First-principles data

We ran DFT (PBEsol) on MnNiP (P4/nmm) and found that its heat of formation is -0.6 eV per atom.
When FePt3Ni2 (P1) (Cm order) is calculated with hybrid DFT (HSE06), the net magnetization is 1.1 μB/atom.
We ran EAM (force field) on monoclinic Pd$_4$PtNi$_5$ (C2/m) and found that its min. optical phonon freq. at Γ (imag. as negative) is 66.49 cm-1.
When orthorhombic MgAg$_2$SnTe$_4$ (Ama2) is calculated with hybrid DFT (HSE06), the heat of formation is -0.4 eV per atom.
When hexagonal LaFe$_2$Pb (P6$_3$/mmc) is calculated with hybrid DFT (HSE06), the electronic DOS in a window of about ±0.2 eV centered on the Fermi energy is 0.352 states/eV per atom, the spin polarization near the Fermi level is -32.17 % and the largest on-site spin moment is 2.836 μB.
When orthorhombic Ca$_8$BiPTe$_4$Br$_2$ (C222) is calculated with DFT (PBEsol), the m$_e$* is 0.31 mₑ.
When rhombohedral VCr$_4$Mo$_2$ (R-3m) is calculated with DFT (r2SCAN), the mean atomic volume is 13 Å^3/atom.
We ran AK13 on monoclinic Ba$_5$SnS$_6$ (C2/m) (remark: doubtful) and found that its reciprocal of the direction-averaged inverse hole effective mass is 1.798 mₑ.
We ran MACE-MPA-0 (machine-learned potential) on Ta3Ir4Ag (P4/mmm) (remark: without LO-TO splitting) and found that its highest phonon wavenumber at q = 0 (without LO–TO splitting) is 158 cm-1.
Measurements on unstrained Fe3Si (DO3, Fm-3m) find an ordered moment of 2.2 μB (for Fe, B site). We ran DFT-LDA on cubic triiron silicide (Fe$_3$Si) (Fm-3m) (uniaxially strained by -2.4% along [001]) and found that its electronic DOS in a window of about ±0.2 eV centered on the Fermi energy is 1.087 states/eV per atom, its mean magnitude of the group velocity on the Fermi surface is 1.678 10⁵ m/s, its spin polarization near the Fermi level is 39.62 % and its largest on-site spin moment is 2.312 μB.
When trigonal CsRbCdFeH$_6$ (P3m1) is calculated with N12-SX, the m$_e$* is 1.05 mₑ.
We ran SOGGA11 on tetragonal Ca$_6$SnSiO$_2$ (P4/mmm) and found that its Debye characteristic temperature from elastic data is 424.8 K.
We ran DFT (r2SCAN) on trigonal WNb$_3$C$_2$N$_2$ (P3m1) and found that its mean atomic volume is 11 Å^3/atom.
We ran vdW-DF-C09 on rhombohedral Zr$_2$IrRu$_3$ (R-3m) and found that its electronic DOS in a window of about ±0.2 eV centered on the Fermi energy is 1.125 states/eV per atom.
We ran DFT (PBEsol) on cubic silver orthoarsenate (Ag$_3$AsO$_4$) (P-43n) (pressure: 4 GPa) and found that its electronic DOS in a window of about ±0.4 eV centered on the Fermi energy is 0.310 states/eV per atom.
When tetragonal C$_8$H$_{32}$N$_4$O$_{16}$P$_4$ (I-4) (pressure: 1 GPa) is calculated with r2SCAN+D3(BJ) (remark: doubtful: two programs disagree under rVV10), the reciprocal of the direction-averaged inverse hole effective mass is 8.237 mₑ.
When Si5GeC4 (Imm2) (+2% uniaxial strain along [100], other dimensions held) is calculated with DFT (PBEsol), the calculated electronic band gap is 0.0 eV.
We ran rVV10 on orthorhombic elemental fluorine (F) (Cmce) (pressure: 6 GPa) and found that its calculated electronic band gap is 2.4 eV.
When Sr4CuAuSb2 (P4/mmm) (on the lattice of Sr4CuAuBi2) is calculated with DFT (PBEsol), the elastic stiffness c33 is 73.68 GPa, the elastic stiffness c44 is 18.34 GPa, the isotropic Poisson ratio (VRH) is 0.234, the v$_L$ (polycrystal) is 3.315 km s⁻¹, the transverse elastic wave velocity in the polycrystal is 1.954 km s⁻¹ and the Debye characteristic temperature from elastic data is 206.9 K.
When Mg4Cd4Te3SSe4 (P1) (on the lattice of Mg4Pb4Te3SSe4) is calculated with DFT (PBEsol), the m$_e$* is 0.09 mₑ.
We ran PET-OMat-S (machine-learned potential) on monoclinic Sc$_2$Zr$_3$Co$_2$ (C2/m) (pressure: 3 GPa) and found that its mean atomic volume is 19 Å^3/atom.
We ran HSEsol on monoclinic Sn$_2$VSe$_5$S (Cm) and found that its net magnetization is 0.1 μB/atom.
We ran DFT (PBEsol) on rhombohedral MgLa$_2$HfO$_6$ (R3) and found that its heat of formation is -3.5 eV per atom.
When ScPt3Ge (P4mm) is calculated with r2SCAN+rVV10, the mean atomic volume is 18 Å^3/atom.
We ran DFT (PBEsol) on tetragonal MgIr$_2$O$_6$ (P-42$_1$m) and found that its mean atomic volume is 11 Å^3/atom.
When TiAl3-type Pd$_3$In is calculated with vdW-DF, the electronic DOS in a window of about ±0.2 eV centered on the Fermi energy is 0.386 states/eV per atom and the mean magnitude of the group velocity on the Fermi surface is 6.665 10⁵ m/s.
As measured, Mn2CoAl (F-43m) has a = 5.839 Å (polycrystal, powder XRD). We ran DFT (PBEsol) on inverse Heusler Mn2CoAl (F-43m) (remark: doubtful) and found that its a-axis length is 5.646 Å, its density is 7.227 g/cm3 and its mean nearest-neighbor separation is 2.445 Å.
When In3GaAs3P (P4/mmm) (+2.4% biaxial strain in the (001) plane) is calculated with DFT (PBEsol), the electronic DOS in a window of about ±0.2 eV centered on the Fermi energy is 0.573 states/eV per atom, the strain energy is 12.35 meV/atom and the average in-plane stress (tensile positive) is 3.715 GPa.
We ran AM05 on CdHgSSe (P3m1) (-2.4% biaxial strain in the (0001) plane) and found that its mean atomic volume is 26 Å^3/atom.
When tetragonal SnPtS$_4$ (P-4m2) (uniaxially strained by +1% along [001]) is calculated with MACE-MPA-0 (machine-learned potential), the mean atomic volume is 23 Å^3/atom.
When tetragonal CoNi$_5$ (P4/mmm) is calculated with hybrid DFT (HSE06) (remark: doubtful: it includes the strain energy of another functional's geometry), the heat of formation is 0.0 eV per atom.
We ran DFT (r2SCAN) on monoclinic IrPt$_2$PdSi$_4$ (Pm) (ε$_{biax}$ = -1% in the (010) plane) and found that its mean atomic volume is 15 Å^3/atom.